Calculated properties

WVS4 (P-6m2) was studied in PBE+D3(BJ), where its lattice constant a equals 3.146 Å and its lattice constant c equals 11.84 Å.
A Ni_Ti center (site 1 of 2) in BaSrTi2O6 (P4mm) (1/8 substitution) was studied in DFT-PBEsol, where its lattice constant a equals 3.919 Å, its lattice constant c equals 7.888 Å, its mean distance from the doped site to its 6 nearest neighbours equals 1.921 Å and its change in volume per atom equals -1.548 %.
Sn2GeSi (P3m1) was studied in DFT-r2SCAN, where its lattice constant a equals 4.268 Å and its lattice constant c equals 14.17 Å.
Within DFT-PBE, Sr2ZnWO6 (P2_1/c) is found to have a lattice constant a of 5.684 Å, a lattice constant b of 5.688 Å, a lattice constant c of 9.822 Å, a density of 6.669 g/cm³, a mean distance to the nearest neighbour of 2.079 Å and a β of the conventional cell of 125.3 °. Experiment gives it a = 5.632 Å (powder XRD, on the paper's own axes).
ScInAlN3 (P3m1) was studied in DFT-PBEsol, where its lattice constant a equals 3.119 Å, its lattice constant c equals 7.601 Å, its density equals 5.932 g/cm³, its mean distance to the nearest neighbour equals 2.169 Å and its shortest distance between two atoms equals 2.108 Å.
CrCo2Al (Fm-3m) was studied in DFT-PBEsol, where its lattice constant a equals 5.637 Å. When CrCo2Al (Fm-3m) is measured, a = 5.727 Å (Heusler).
A Na_K center in KLaHf2O6 (I-42m) (1/4 substitution) was studied in DFT-r2SCAN, where its lattice constant a equals 5.691 Å, its lattice constant c equals 8.294 Å, its mean distance from the doped site to its 20 nearest neighbours equals 3.128 Å and its change in volume per atom equals -0.571 %.
A Nb_Zr center (site 1 of 2) in HfZr3O8 (Amm2) (1/6 substitution) was studied in DFT-PBE, where its lattice constant a equals 3.611 Å, its lattice constant b equals 7.216 Å, its lattice constant c equals 10.48 Å, its mean distance from the doped site to its 4 nearest neighbours equals 2.009 Å and its change in volume per atom equals -0.779 %.
Within DFT-PBEsol, a N_O center (next to 2 Ge and 1 Si) in GeSiO4 (Cmmm) (3.12% N doping, -1% biaxial strain in the (001) plane ({001} in the parent tetragonal cell)) is found to have a lattice constant a of 6.001 Å, a lattice constant b of 6.067 Å, a lattice constant c of 2.808 Å, a mean distance from the doped site to its 3 nearest neighbours of 1.847 Å and a change in volume per atom of 0.209 %.
Within DFT-PBE, a Te_Sb center in Ga2PSb (P3m1) (1/9 substitution) is found to have a lattice constant a of 4.148 Å, a lattice constant c of 6.829 Å, a mean distance from the doped site to its 4 nearest neighbours of 2.729 Å and a change in volume per atom of 0.759 %.
Within DFT-PBEsol, a S_N center (site 2 of 4) in Ti4V3MoN4 (Pmm2) (doped with 25% sulfur) is found to have a lattice constant a of 4.020 Å, a lattice constant b of 4.337 Å, a lattice constant c of 8.894 Å, a mean distance from the doped site to its 6 nearest neighbours of 2.180 Å and a change in volume per atom of 10.51 %.
Pb3Se2Te (C2/c) was studied in DFT-r2SCAN, where its lattice constant a equals 7.704 Å, its lattice constant b equals 13.40 Å, its lattice constant c equals 7.715 Å, its density equals 8.028 g/cm³, its mean distance to the nearest neighbour equals 3.096 Å and its β of the conventional cell equals 109.5 °.
A Cd_In center (site 3 of 5) in In5GaP2As4 (Pm) (1/10 substitution) was studied in DFT-PBE, where its lattice constant a equals 7.429 Å, its lattice constant b equals 4.212 Å, its lattice constant c equals 10.51 Å, its mean distance from the doped site to its 4 nearest neighbours equals 2.629 Å and its change in volume per atom equals -0.474 %.
A Pb_Zr center in HfZrCN (R3m) (doped with 25% lead) was studied in DFT-PBEsol, where its lattice constant a equals 3.292 Å, its lattice constant c equals 16.13 Å, its mean distance from the doped site to its 6 nearest neighbours equals 2.463 Å and its change in volume per atom equals 4.748 %.
Si4GeC3 (P-43m) was studied in DFT-PBEsol, where its lattice constant a equals 4.652 Å.
Within DFT-PBEsol, a S_N center (site 2 of 2) in Ga2NAs (P3m1) (1/8 substitution) is found to have a lattice constant a of 3.673 Å, a lattice constant c of 11.92 Å, a mean distance from the doped site to its 4 nearest neighbours of 2.457 Å and a change in volume per atom of 4.987 %.